Computed values

crystal & symmetry & case & method & volume [Å³/atom] & experiment \\
\hline
Ca1 O6 Sn2 Sr1 & Fm$\bar{3}$m, cubic & - & PET-MAD-S 1.6 (machine-learned potential) & 13.2 & - \\
rutile WO$_2$ & - & - & WC & 11.0 & WO2 (P21/c): volume 11.09 Å³/atom (diffraction) \\
C15 SrPd$_2$ & - & - & RPBE & 21.5 & volume 19.97 Å³/atom (diffraction) \\
Ge1 Si1 & P3m1, trigonal & -2% uniaxial strain parallel to [0001] & Tersoff (force field) & 21.0 & - \\